First-principles data

| compound | symmetry | case | theory | result | measured |
|---|---|---|---|---|---|
| tetragonal zinc oxide | I4cm, No. 108 | nickel substituting for zinc (NiZn), 1-in-16 replacement | r2SCAN | lattice constant a 6.402 Å; lattice constant c 5.154 Å; mean distance from the doped site to its 4 nearest neighbours 1.971 Å; change in volume per atom -0.243 % | - |
| orthorhombic ZrCuTlSe3 | Cmcm, No. 63 | - | r2SCAN | lattice constant a 3.873 Å; lattice constant b 14.69 Å; lattice constant c 10.18 Å | a = 3.847, b = 14.381, c = 10.15 Å (single crystal, single-crystal X-ray diffraction, on the paper's own axes) |
| tetragonal HfTiCN | P4mm, No. 99 | vanadium substituting for titanium (next to 5 C and 1 N), 1-in-12 replacement | r2SCAN | lattice constant a 3.135 Å; lattice constant c 13.41 Å; mean distance from the doped site to its 6 nearest neighbours 2.221 Å; change in volume per atom -0.371 % | - |
| hexagonal Ga5Ba3 | P63/mmc, No. 194 | lanthanum substituting for barium (LaBa) (18-fold site), 1-in-12 replacement | r2SCAN | lattice constant a 5.953 Å; lattice constant c 14.28 Å; mean distance from the doped site to its 18 nearest neighbours 3.900 Å; change in volume per atom -0.518 % | - |
| trigonal U2SbN2 | P-3m1, No. 164 | selenium substituting for antimony (SeSb), 1-in-6 replacement | PBEsol | lattice constant a 3.813 Å; lattice constant c 7.065 Å; mean distance from the doped site to its 18 nearest neighbours 3.430 Å; change in volume per atom -1.115 % | - |
| tetragonal ZrSc4Mg | P4/mmm, No. 123 | lutetium substituting for scandium (LuSc) (next to 8 Sc and 4 Zr), 1-in-16 replacement | r2SCAN | lattice constant a 3.254 Å; lattice constant c 13.75 Å; mean distance from the doped site to its 12 nearest neighbours 3.279 Å; change in volume per atom 0.709 % | - |
| rhombohedral GaIn3TeSe3 | R3m, No. 160 | zinc substituting for gallium (ZnGa), 1-in-4 replacement | r2SCAN+D3(BJ) | lattice constant a 4.045 Å; lattice constant c 49.80 Å; mean distance from the doped site to its 4 nearest neighbours 2.545 Å; change in volume per atom -1.055 % | - |
| monoclinic CuRaB2O5 | C2, No. 5 | chromium substituting for copper (CrCu), 1-in-6 replacement | r2SCAN | lattice constant a 6.568 Å; lattice constant b 9.250 Å; lattice constant c 4.162 Å; mean distance from the doped site to its 4 nearest neighbours 1.986 Å; change in volume per atom 0.366 % | - |
| ZnSiO3 | Ibam | Fe substituting for Si, 1 in 8 | HSE06 | lattice constant a 9.355 Å; lattice constant b 11.01 Å; lattice constant c 5.515 Å; mean distance from the doped site to its 4 nearest neighbours 1.768 Å; change in volume per atom 1.297 % | - |
| WMoS4 | P-6m2 | Te substituting for S (next to 3 Mo), 1 in 16 | r2SCAN+D3(BJ) | lattice constant a 3.186 Å; lattice constant c 12.62 Å; mean distance from the doped site to its 3 nearest neighbours 2.691 Å; change in volume per atom 3.145 % | - |
| monoclinic AlNaSe2 | C2/c, No. 15 | iodine substituting for selenium (ISe), 1-in-16 replacement | r2SCAN | lattice constant a 8.669 Å; lattice constant b 9.253 Å; lattice constant c 6.350 Å; mean distance from the doped site to its 2 nearest neighbours 2.875 Å; change in volume per atom 2.975 % | - |
| NiCuMg2Ge2 | - | (010) slab, ~12 Å thick ({001} of the parent tetragonal lattice) | PBEsol | lattice constant a 5.552 Å; lattice constant b 5.556 Å; mean distance to the nearest neighbour 2.523 Å; height between the outermost atoms 9.882 Å | - |
| trigonal HgCd5S3Se3 | P3m1, No. 156 | manganese substituting for cadmium (MnCd) (site 1 of 5), 1-in-15 replacement | r2SCAN | lattice constant a 4.244 Å; lattice constant c 20.76 Å; mean distance from the doped site to its 4 nearest neighbours 2.485 Å; change in volume per atom -0.794 % | - |
| rhombohedral GaAu2PdSc4 | R-3m, No. 166 | indium substituting for gallium (InGa), 1-in-4 replacement | r2SCAN | lattice constant a 4.766 Å; lattice constant c 23.28 Å; mean distance from the doped site to its 14 nearest neighbours 3.126 Å; change in volume per atom 1.059 % | - |
| Au3TaSe4 | P-43m | Zr substituting for Ta, 1 in 4 | r2SCAN | lattice constant a 6.094 Å; mean distance from the doped site to its 4 nearest neighbours 2.599 Å; change in volume per atom 0.758 % | - |
| gallium selenide | - | free-standing 2D crystal | r2SCAN | lattice constant a 3.780 Å; height between the outermost atoms 4.734 Å | - |
| Ba3Mg2Al7 | R-3m | Hg substituting for Al (6-fold site), 1 in 28 | r2SCAN | lattice constant a 6.019 Å; mean distance from the doped site to its 6 nearest neighbours 3.024 Å; change in volume per atom 0.418 % | - |
| tetragonal Al4Ag3AuSr2 | P-4m2, No. 115 | - | r2SCAN | lattice constant a 4.478 Å; lattice constant c 10.88 Å | - |
| orthorhombic VMnSb2O8 | Cmmm, No. 65 | - | r2SCAN | lattice constant a 6.441 Å; lattice constant b 6.547 Å; lattice constant c 6.274 Å; density 5.993 g/cm³; mean distance to the nearest neighbour 1.966 Å; shortest distance between two atoms 1.948 Å | - |
| tetragonal GaNi4Ir2Si | P-4m2, No. 115 | antimony substituting for silicon (SbSi), 1-in-4 replacement | PBEsol | lattice constant a 3.759 Å; lattice constant c 6.866 Å; mean distance from the doped site to its 12 nearest neighbours 2.623 Å; change in volume per atom 2.054 % | - |
| ilmenite-type lithium niobate | - | cobalt substituting for lithium (CoLi), 12.5% Co doping | r2SCAN | lattice constant a 5.212 Å; lattice constant c 14.14 Å; mean distance from the doped site to its 6 nearest neighbours 2.150 Å; change in volume per atom -0.472 % | - |
| rhombohedral TlKCl2 | R3m, No. 160 | europium substituting for potassium (EuK), 1-in-7 replacement | PBEsol | lattice constant a 4.355 Å; lattice constant c 22.96 Å; mean distance from the doped site to its 6 nearest neighbours 2.830 Å; change in volume per atom 0.963 % | - |
| hexagonal AlZr5C2 | P-6m2, No. 187 | tin substituting for aluminum (SnAl), 1-in-4 replacement | r2SCAN | lattice constant a 3.311 Å; lattice constant c 15.33 Å; mean distance from the doped site to its 12 nearest neighbours 3.199 Å; change in volume per atom 0.478 % | - |
| Na4Au2AsSb | Amm2 | - | r2SCAN | lattice constant a 5.850 Å; lattice constant b 9.028 Å; lattice constant c 7.298 Å | - |